Calculated properties

Sr2ZrSnO6 (No. 6) was studied in r2SCANh, where its average volume per atom equals 18.3 A^3/atom.
ScZrZn2 (No. 38) was studied in PBEsol, where its average volume per atom equals 18.3 A^3/atom.
Within PET-OMat-S (machine-learned potential), PdCu3 (R-3m) is found to have an average volume per atom of 12.8 A^3/atom. As measured, PdCu3 (P4/mmm) has a volume of 12.50 Å³/atom (diffraction).
HgSc4As4Se (No. 160) (+3% uniaxial strain parallel to [11-20]) was studied in PBEsol, where its average volume per atom equals 27.7 A^3/atom.